Task: estimate the N12 result for scandium copper aluminum germanide (ScCuAl$_4$Ge$_2$) (space group R$\bar{3}$m) (remark: doubtful: it includes the strain energy of another functional's geometry).
Answer: energy of formation -0.23 eV per atom

Task: estimate the MS-PBEl result for intermetallic Nb$_8$Ni$_3$Pt (space group C2/m).
Answer: density of states within about 0.4 eV of the Fermi level 0.833 states/eV per atom

Q: What does LDA (VWN) give for V3Ru4Zn (space group R-3m)?
A: The density of states within about 0.2 eV of the Fermi level is 0.626 states/eV per atom.

Q: What does r2SCAN+rVV10 give for calcium lead titanium oxide (CaPbTi$_2$O$_6$) (space group P4mm)?
A: The calculated smallest direct gap is 3.172 eV.

Task: estimate the vdW-DF2 result for intermetallic MgPd$_6$Ga (space group P4/mmm).
Answer: energy of formation -0.42 eV per atom

Task: estimate the PBEsol result for samarium chromium silicide (SmCr$_2$Si$_2$) (space group I4/mmm) (remark: doubtful: the run may have ended in a false, metastable or unconverged electronic or spin state).
Answer: spin polarisation near the Fermi level 77.42 %

Experiment gives unstrained LaGa2 (P6/mmm) a volume of 23.72 Å³/atom (293 K, diffraction).
Task: estimate the HSE06 result for intermetallic LaGa$_2$ (space group P6/mmm) (-2% uniaxial deformation along [1$\bar{1}$00]).
Answer: volume 23.7 Å³ per atom

Q: What does HSEsol give for C$_{18}$H$_4$I$_4$N$_4$S$_4$ (space group P$\bar{1}$) (external pressure of 2 GPa)?
A: The calculated smallest direct gap is 2.030 eV and the hole mass (harmonic mean over directions) is 2.295 m_e.

Task: estimate the LDA result for C$_{10}$H$_{10}$Br$_6$IN$_2$P (space group C2/m).
Answer: mean electron mass 0.69 electron masses

In experiments on CaTiO3 (Pnma), a = 3.8 Å (perovskite, pseudocubic cell, true symmetry lower, on the paper's own axes) and the density is 4 g/cm³.
Task: estimate the HSE06 result for orthorhombic calcium titanium oxide (space group Pnma).
Answer: lattice constant a 5.435 Å, lattice constant b 7.610 Å, lattice constant c 5.354 Å, density 4.077 g/cm³ and mean distance to the nearest neighbour 2.027 Å

Q: What does rev-vdW-DF2 give for HfZr$_2$Se$_3$Te$_3$ (space group P3m1)?
A: The volume is 27.4 Å³ per atom.

In the lab, unstrained AuIn2 (Fm-3m) shows a volume of 22.91 Å³/atom (diffraction).
Task: estimate the HSE06 result for blue gold (AuIn$_2$) (ε$_{biax}$ = +3% in the (110) plane).
Answer: volume 24.5 Å³ per atom

Q: What does BEEF-vdW give for H2Cd2O3 (space group P-3m1)?
A: The calculated smallest direct gap is 0.793 eV.

Q: What does PET-OMat-S (machine-learned potential) give for intermetallic Co$_4$Pd$_3$Mn$_2$ (space group C2/m)?
A: The bulk modulus is 133 GPa.

Q: What does TASK give for potassium magnesium bismuth fluoride (KMgBiF$_6$) (space group P312) (external pressure of 3 GPa) (remark: doubtful)?
A: The hole mass (harmonic mean over directions) is 5.853 m_e.

Task: estimate the LDA result for VIrCoNi (space group Pmmm).
Answer: orbital moment of the most magnetic element 0.040 μB, Poisson's ratio (Hill average) 0.271, longitudinal speed of sound in a polycrystal 6.309 km/s, transverse speed of sound in a polycrystal 3.534 km/s and elastic Debye temperature 520.0 K

Q: What does PET-OMat-S (machine-learned potential) give for intermetallic MoRuCoAl$_9$ (space group R3)?
A: The energy of formation is -0.28 eV per atom.

In experiments on Se (P3121), the volume is 26.10 Å³/atom (diffraction).
Task: estimate the PBEsol result for selenium (space group P3$_1$21).
Answer: volume 24.1 Å³ per atom

Experimentally, V3Pt (Pm-3n) has a volume of 13.89 Å³/atom (diffraction).
Task: estimate the PET-OMat-S (machine-learned potential) result for A15 V$_3$Pt.
Answer: volume 13.9 Å³ per atom

Task: estimate the PBEsol result for zirconium platinum antimonide (Zr$_3$Pt$_4$Sb$_4$) (space group I$\bar{4}$2m).
Answer: volume 22.8 Å³ per atom

Q: What does Hartree-Fock give for As$_5$P$_3$ (space group P1) (P1 chemical order, 42% hetero-pairs) (remark: doubtful: it includes the strain energy of another functional's geometry)?
A: The energy relative to the P1 order with 75% unlike pairs is -13.80 meV/atom.

Q: What does r2SCAN+D3(BJ) give for Zr3S4Te2 (space group P3m1)?
A: The energy of formation is -1.58 eV per atom.

Q: What does PBEsol+DMFT give for intermetallic Y$_3$MnAl$_3$Sn$_2$ (space group P$\bar{6}$2m)?
A: The largest lasting moment of a d shell in the paramagnet is 2.536 μB and the largest instantaneous moment of a d shell is 2.949 μB.

Q: What does r2SCAN give for manganese iron arsenide (Mn$_2$FeAs) (space group F$\bar{4}$3m) (+0.5% uniaxial deformation along [111]) (remark: doubtful)?
A: The calculated band gap is 0.00 eV.